NbTmSi in P4/nmm, no. 129 | r²SCAN | bulk modulus: 115 GPa
Ni8Si2As in C2/m, no. 12 | r2SCAN+rVV10 | bulk modulus: 195 GPa
Bi2SbTe3 in P-3m1, no. 164 | r2SCAN+D4 | bulk modulus: 29 GPa
Rh14Ra5B10 in Fmmm, no. 69 | r²SCAN | bulk modulus: 164 GPa
Zr2Mo2C3 in C2/m | r²SCAN | bulk modulus: 217 GPa
MgSr2Sb2 in Cmc21, no. 36 | r2SCAN+rVV10 | bulk modulus: 35 GPa
SnGaNi in Cmce, no. 64 | r²SCAN | bulk modulus: 110 GPa
HfIr2 in I41/amd | r²SCAN | bulk modulus: 263 GPa
rock-salt zirconium nitride in Fm-3m, no. 225 | GGA-PBEsol | bulk modulus: 270 GPa [observed: bulk modulus 248 GPa]
In2Zn3F8 in C2/m, no. 12 | r2SCAN+rVV10 | bulk modulus: 23 GPa
VGa24In7N32 in P-43m, no. 215 | r²SCAN | bulk modulus: 180 GPa
Pt3Zr3Sb4 in I-43d, no. 220 | r2SCAN+rVV10 | bulk modulus: 141 GPa
ZrSiS in P4/nmm | r2SCAN+rVV10 | bulk modulus: 137 GPa [observed: bulk modulus 141 GPa (tetragonal PbFCl-type, high-pressure synchrotron XRD)]
IrY2Ge2 in C2/m, no. 12 | r²SCAN | bulk modulus: 106 GPa
GaNi8As2 in Immm, no. 71 | GGA-PBEsol | bulk modulus: 196 GPa
In9Rh4La11 in Cmmm, no. 65 | GGA-PBEsol | bulk modulus: 57 GPa
Ta3ScO9 in P21/m, no. 11 | r2SCAN+rVV10 | bulk modulus: 159 GPa
magnesium silicide in Fm-3m, no. 225 | r2SCAN+rVV10 | bulk modulus: 59 GPa [observed: bulk modulus 55 GPa]
CdMn15Sr8Sb16 in Cm, no. 8 | r2SCAN+rVV10 | bulk modulus: 46 GPa
Al2InP3 in Cc, no. 9 | r2SCAN+rVV10 | bulk modulus: 84 GPa
cesium sodium gadolinium chloride double perovskite | r²SCAN | bulk modulus: 21 GPa
VMg2O3 in Immm, no. 71 | r2SCAN+U | bulk modulus: 173 GPa
Y2TeSe in R3m | r²SCAN | bulk modulus: 74 GPa
Ca3PdN in Pnma | r²SCAN | bulk modulus: 59 GPa